According to HSE06, CuNbMo₂S₆ (Pnma) has a calculated band gap of 0.99 eV. Experimentally, Ag2ZnSiS4 (Pc) has an optical gap of 3.28 eV (at an unstated temperature, by diffuse reflectance spectroscopy). At the HSE06 level, kesterite Ag₂ZnSiS₄ shows a calculated band gap of 2.83 eV. At the HSE06 level, GeNb₂Mo₂S₈ (Imm2) shows a calculated band gap of 0.43 eV. According to r²SCAN, ordered TiGe₁.₅Si₀.₅ (C2) has a calculated band gap of 0.00 eV. According to r2SCAN+rVV10, LiAl₅Sb₅I (Pmn2₁) has a calculated band gap of 1.47 eV. According to r2SCAN+rVV10, BaPbS2 (I41/amd) has a calculated band gap of 2.07 eV. At the r²SCAN level, CaSc₂O₄ (Cmcm) shows a calculated band gap of 3.32 eV. According to HSE06, BaCdSiSe₄ (I222) has a calculated band gap of 2.85 eV. At the G0W0 with spin-orbit coupling level, KTaSe₂ (P6₃/mmc) shows a calculated band gap of 1.09 eV. At the HSE06 level, GdSb17As6TeS35 (P1) shows a calculated band gap of 1.93 eV. According to HSE06, Rb2AgSbTe4 (Fddd) has a calculated band gap of 0.06 eV. According to HSE06, Sr₉Bi₂Te₆ (P2₁/c) has a calculated band gap of 1.54 eV. According to DD-r2SCANH with spin-orbit coupling, NaMo₃Se₃ (P6₃/m) has a calculated band gap of 0.24 eV. According to TASK, TiFeIrGa (F4̄3m) has a calculated band gap of 0.00 eV. According to G0W0 with spin-orbit coupling, Al₂SbAsO₈ (P2) has a calculated band gap of 5.32 eV. According to r²SCAN, CaHf₄O₉ (P1̄) has a calculated band gap of 4.76 eV.